DFT results

compound, symmetry, case, method, result, measured
LaLiGa3, I-4m2, lattice fixed to that of LaCuGa3, PBEsol, density of states within about 0.2 eV of the Fermi energy 0.304 states/eV per atom, -
SnZn3O4, P3m1, -, PBEsol, formation energy -1.32 eV atom⁻¹, -
Nb2WMoSe8, Imm2, +2% (010) biaxial strain, PBE+D3(BJ), volume per atom 21.1 A^3/atom, -
InBi2FeO6, R3, -, PBE, volume per atom 14.2 A^3/atom, -
Nb, Im-3m, -, optB88-vdW, density of states within about 0.2 eV of the Fermi energy 1.551 states/eV per atom; avg. Fermi velocity vF 5.495 10⁵ m/s, -
lithium gallium oxide, P4/mmm, [001] axis strained uniaxially by +1.6%, PBEsol+D3(BJ), volume per atom 8.4 A^3/atom, unstrained LiGaO2 (Pna21): volume = 10.75 Å³/atom (diffraction)
HfPtS2Se2, Pm, +6.75% shear strain between [010] and [100], PBEsol, calculated energy band gap 0.27 eV, -
InGaAs2, R3m, -3% biaxial strain in the (0001) plane, PBE, volume per atom 25.5 A^3/atom, -